Simulation summary

At the r²SCAN level, BiLaMg$_{2}$O$_{6}$ (space group #148) shows a computed smallest valence-to-conduction band gap at the same k-point of 2.656 eV.
According to DD-PBE0, Al2PAs (space group P3m1) (at 2 GPa) has a computed smallest valence-to-conduction band gap at the same k-point of 2.681 eV.
At the rev-vdW-DF2 level, S$_{5}$SeTi$_{3}$ (space group #146) (same cell size and shape as Zr$_{3}$SeS$_{5}$) shows a computed smallest valence-to-conduction band gap at the same k-point of 0.213 eV.
According to HSE, Al$_{2}$GaN$_{3}$ (space group #71) (under 6 GPa) has a computed smallest valence-to-conduction band gap at the same k-point of 4.475 eV. Experiment gives Al2GaN3 (alloy, P63mc) a band gap of 4.87 eV (film, optical transmittance and reflectance).
At the HSE level, AlHfIrRu (space group #216) shows a computed smallest valence-to-conduction band gap at the same k-point of 0.689 eV and a hole effective mass (harmonic mean over directions) of 0.133 m_0.
According to GGA-PBEsol, rhombohedral LaAlO3 (space group R-3c) (+1.6% uniaxial strain along [0001]) has a computed smallest valence-to-conduction band gap at the same k-point of 3.951 eV. Measurements on unstrained LaAlO3 (perovskite, R-3c) find a band gap of 5.6 eV.
According to mBJ, MgCdZn2S4 (space group R3m) (-3.6% uniaxial strain along [11-20], other dimensions held) has a computed smallest valence-to-conduction band gap at the same k-point of 3.103 eV.
According to WC, Al$_{2}$GaInN$_{4}$ (space group #166) (under 10 GPa) has a computed smallest valence-to-conduction band gap at the same k-point of 2.676 eV.
At the r2SCAN0 level, Zr2N2O (space group I4/mmm) (+0.8% biaxial strain in the (001) plane) shows a computed smallest valence-to-conduction band gap at the same k-point of 4.035 eV.
At the AM05 level, spinel zinc gallate (+3% [110] uniaxial strain, lateral dimensions fixed) shows a computed smallest valence-to-conduction band gap at the same k-point of 2.501 eV.
According to HSE, BiCuOTe (space group #129) (+1.5% axial strain in the [100] direction) has a computed smallest valence-to-conduction band gap at the same k-point of 0.610 eV, an E(ε) − E(0) of 1.450 meV/atom and a stress along the uniaxial loading direction (positive for tension) of 1.590 GPa.
At the r²SCAN level, epsilon-InSe (space group P-6m2) (+2.4% uniaxial strain along [0001]) shows a computed smallest valence-to-conduction band gap at the same k-point of 1.030 eV. Measurements on unstrained InSe (P-6m2) find a band gap of 1.31 eV (4 K, near-band-edge photoluminescence peak).